{"formula": "Si2GeO6", "sg": "C2, no. 5", "xc": "LAK", "calculated smallest direct gap [eV]": 5.637}
{"formula": "Al3Sc2In2N7", "sg": "I4/mmm, no. 139", "xc": "B1WC", "calculated smallest direct gap [eV]": 1.874}
{"formula": "InGa6P7", "sg": "I-4m2", "case": "+2% biaxial strain in the (110) plane", "xc": "HSE06 hybrid DFT", "calculated smallest direct gap [eV]": 2.134, "energy relative to the unstrained cell [meV/atom]": 7.054, "mean in-plane stress, positive in tension [GPa]": 2.765}
{"formula": "C7H4BrNS", "sg": "P21", "xc": "HSE06+D3", "calculated smallest direct gap [eV]": 3.452}
{"formula": "cesium lead trichloride", "sg": "Pm-3m, no. 221", "case": "in the CsPbBr3 lattice", "xc": "PBEsol+D3", "calculated smallest direct gap [eV]": 2.173}
{"formula": "ordered GaAs0.2Sb0.8", "sg": "I-4, no. 82", "case": "-0.75% (110) biaxial strain", "measured": "unstrained GaAs0.2Sb0.8 (alloy, F-43m): band gap = 0.68 eV (polycrystal, 300 K, optical)", "xc": "HSE06 hybrid DFT", "calculated smallest direct gap [eV]": 0.852, "energy relative to the unstrained cell [meV/atom]": 1.320, "mean in-plane stress, positive in tension [GPa]": -0.906}
{"formula": "Al2SeS", "sg": "R3m", "xc": "HSE06@PBE", "calculated smallest direct gap [eV]": 3.271}
{"formula": "SnSeO5", "sg": "C2/c, no. 15", "xc": "OFR2", "calculated smallest direct gap [eV]": 2.032}
{"formula": "CHN", "sg": "I4mm, no. 107", "case": "P = 4 GPa", "xc": "HSE06+D3", "calculated smallest direct gap [eV]": 7.673}
{"formula": "ordered MgSn0.5Si0.5N2", "sg": "I-42m, no. 121", "case": "+1% strain applied along the [001] axis", "xc": "DFT-LDA", "calculated smallest direct gap [eV]": 1.933}
{"formula": "C5H10N2O6", "sg": "P2_1, no. 4", "case": "P = 4 GPa", "xc": "r2SCAN+rVV10", "calculated smallest direct gap [eV]": 5.269}
{"formula": "mercury chromite", "sg": "I4_1/amd, no. 141", "measured": "HgCr2O4 (Fd-3m): ordered moment = 1.74 μB (for Cr, assuming a single magnetic phase, at a low temperature, by neutron diffraction, on a polycrystal)", "xc": "HISS", "calculated smallest direct gap [eV]": 4.062, "largest spin moment on one atom [μB]": 2.499}
{"formula": "Hf3SSe5", "sg": "P31m, no. 157", "xc": "r2SCAN meta-GGA", "calculated smallest direct gap [eV]": 1.656}
{"formula": "BaHfAs2O8", "sg": "P-3m1, no. 164", "case": "in the BaHfV2O8 lattice", "xc": "DFT (PBEsol)", "calculated smallest direct gap [eV]": 3.444}
{"formula": "C7H7NO2S4", "sg": "P2_1/c, no. 14", "case": "P = 3 GPa", "xc": "HSE06+D3", "calculated smallest direct gap [eV]": 2.108}
{"formula": "C24H56BiI9N4", "sg": "P-1", "case": "-1.5% uniaxial strain along [010]", "measured": "unstrained C24H56BiI9N4 (P-1): optical gap = 1.58 eV (absorption onset)", "xc": "DFT (PBEsol)", "calculated smallest direct gap [eV]": 2.096}